* Ba₂Ag₆AlGa₃ (P6̄m2, #187): PET-OMat-S (machine-learned potential) bulk modulus 52 GPa
* MgCdHgZnO4 (Cm): PBEsol bulk modulus 111 GPa
* PbSn₄Te₅ (C2/m, #12): PET-MAD-S 1.6 (machine-learned potential) bulk modulus 38 GPa
* Sr₂Rh (Fm3̄m, #225): r2SCAN bulk modulus 34 GPa
* CuGaS₂ (P6₃/mmc, #194): SevenNet-l3i5 (machine-learned potential) bulk modulus 66 GPa [experimental value: CuGaS2 (chalcopyrite, I-42d): bulk modulus = 96 GPa]
* CsRbLi₂Sn₂S₄ (Cm, #8): r2SCAN bulk modulus 16 GPa
* ilmenite-type CaPbO₃: PBEsol bulk modulus 113 GPa
* CaN₂ (I4/mmm, #139): r2SCAN bulk modulus 93 GPa [experimental value: bulk modulus = 89 GPa (298 K, synchrotron powder XRD in a diamond-anvil cell)]
* CaLuSe₂ (R3̄m, #166): SevenNet-l3i5 (machine-learned potential) bulk modulus 60 GPa
* Mn₃CoB₂ (Fmm2, #42): SevenNet-0 (machine-learned potential) bulk modulus 214 GPa
* ZrPtGa₅ (P4/mmm, #123): PET-OMat-S (machine-learned potential) bulk modulus 103 GPa
* MgHgSi₂Sb₄ (I4̄, #82): r2SCAN bulk modulus 50 GPa
* rock-salt BaO: AFQMC bulk modulus 78 GPa [experimental value: bulk modulus = 70.7 GPa (298 K, adiabatic)]
* InAl4P5 (I-4m2): HSE06 bulk modulus 86 GPa
* BaAuAs (P6̄m2, #187): PET-OMat-S (machine-learned potential) bulk modulus 53 GPa
* AgSbSe (Pnma, #62): PBEsol bulk modulus 46 GPa
* V₄MoAl (P4/mmm, #123): PBEsol bulk modulus 189 GPa
* K₂ZnPbO₄ (P2/m, #10): HISS+SOC bulk modulus 100 GPa
* Fe₂AlSi (P4/mmm, #123): HSE06 bulk modulus 239 GPa
* LuCoSi (P4/nmm, #129): SevenNet-0 (machine-learned potential) bulk modulus 90 GPa
* Sr₃Mg₂Cu₂As₄ (P3̄m1, #164): PET-OMat-S+D3(BJ) (machine-learned potential) bulk modulus 57 GPa
* Al₃P₂As (Imm2, #44): LDA bulk modulus 85 GPa
* Y3TaSe7 (Cmcm): PBEsol bulk modulus 70 GPa
* Ta₃GaC (Cmcm, #63): PET-OMAD-S (machine-learned potential) bulk modulus 206 GPa
* TiIrPtCo (Pmmm): HSE06 bulk modulus 280 GPa
* AlGaSSe2 (R3m): rVV10 bulk modulus 40 GPa
* TiAgGa2 (P4/mmm): HSE06 bulk modulus 115 GPa
* CdHg₄Te₅ (R3m, #160): PBEsol bulk modulus 42 GPa
* Mo₃Cr (Immm, #71): MACE-MPA-0 (machine-learned potential) bulk modulus 281 GPa
* YGaAl₂N₄ (Cm, #8): r2SCAN bulk modulus 166 GPa
* Cs2Mg2CuAgSe4 (C2/m): PBEsol bulk modulus 22 GPa
* ScBa₂TaO₆ (Amm2, #38): PBEsol bulk modulus 143 GPa